Calculated properties

trigonal GaCu4Pt (space group P-3m1) by GGA-PBEsol -> average volume per atom 12.5 Å³/atom
triclinic GaPd2 (space group P-1) by r2SCAN+D3(BJ) -> average volume per atom 14.4 Å³/atom [experimental value: GaPd2 (Pnma): volume 14.54 Å³/atom (diffraction)]
BaMg (space group P4/mmm) by LDA -> average volume per atom 37.0 Å³/atom
trigonal PtKO6I (space group P312) by GGA-PBEsol -> average volume per atom 15.6 Å³/atom
triclinic LiRbH2BrCl3 (space group P1) by PET-MAD-S 1.6 (machine-learned potential) -> average volume per atom 24.3 Å³/atom
monoclinic TlBeCl3 (space group C2/m) by HSE -> average volume per atom 27.3 Å³/atom
tetragonal Cu5AgNi (space group I4mm) by GGA-PBEsol -> average volume per atom 12.0 Å³/atom
rhombohedral MoNa3O3F3 (space group R3) by vdW-DF3-opt1 -> average volume per atom 13.0 Å³/atom [experimental value: volume 13.31 Å³/atom (diffraction)]
U2MoWB8 (space group Amm2) by PET-OMat-S (machine-learned potential) -> average volume per atom 10.4 Å³/atom
β′-AlNi2Ti by r²SCAN -> average volume per atom 12.5 Å³/atom
tetragonal Bi3Pd4 (space group I4/mmm) by MACE-MPA-0 (machine-learned potential) -> average volume per atom 20.6 Å³/atom
Fe2CoNi3 (space group Cmmm) by MEAM (force field) -> average volume per atom 11.4 Å³/atom
MgGaAlS3Te (space group P1) by PET-OMat-S (machine-learned potential) -> average volume per atom 25.3 Å³/atom
hexagonal TiHfN2 (space group P63/mmc) by GGA-PBEsol -> average volume per atom 10.5 Å³/atom
tetragonal Al4CoIr5 (space group P4/mmm) by GGA-PBEsol -> average volume per atom 13.2 Å³/atom
monoclinic Mo5V2 (space group C2/m) by MACE-MPA-0 (machine-learned potential) -> average volume per atom 15.1 Å³/atom
half-Heusler NiTiSi by GGA-PBEsol -> average volume per atom 14.0 Å³/atom [experimental value: NiTiSi (Pnma): volume 13.19 Å³/atom (diffraction)]
monoclinic WVBC (space group Pm) by r²SCAN -> average volume per atom 9.4 Å³/atom
tetragonal SnGe6Si (space group I-4) by HSE -> average volume per atom 23.8 Å³/atom
orthorhombic TiHfSi2O8 (space group Immm) by GGA-PBEsol -> average volume per atom 9.6 Å³/atom
monoclinic Ag4Y4SeS3Te4 (space group Pm) by MACE-MPA-0 (machine-learned potential) -> average volume per atom 26.6 Å³/atom
BaW3Se3 (space group P63/m) by r²SCAN -> average volume per atom 22.9 Å³/atom
tetragonal PtCo (space group P4/nmm) by MEAM (force field) -> average volume per atom 13.3 Å³/atom [experimental value: PtCo (P4/mmm): volume 13.34 Å³/atom (diffraction)]
hexagonal InLaO3 (space group P63/mmc) by GGA-PBEsol -> average volume per atom 15.5 Å³/atom [experimental value: InLaO3 (Pnma): volume 13.97 Å³/atom (295 K, diffraction)]
cubic VCa6O8 (space group Fm-3m) by GGA-PBEsol -> average volume per atom 13.5 Å³/atom
cubic NiNb3 (space group Pm-3n) by GGA-PBEsol -> average volume per atom 15.9 Å³/atom
Ta3NbSi3 (space group Cmcm) by GGA-PBEsol -> average volume per atom 15.7 Å³/atom
monoclinic Cu2Pd7 (space group C2/m) by r²SCAN -> average volume per atom 14.2 Å³/atom
orthorhombic SrBa3O8 (space group Fmmm) by GGA-PBEsol -> average volume per atom 17.0 Å³/atom
hexagonal SnNb4C2P (space group P-6m2) by r²SCAN -> average volume per atom 14.8 Å³/atom
orthorhombic Nb3Ta5N8 (space group Amm2) by r²SCAN -> average volume per atom 10.6 Å³/atom
tetragonal Cd3ZnPd20 (space group I4/mmm) by GGA-PBEsol -> average volume per atom 15.0 Å³/atom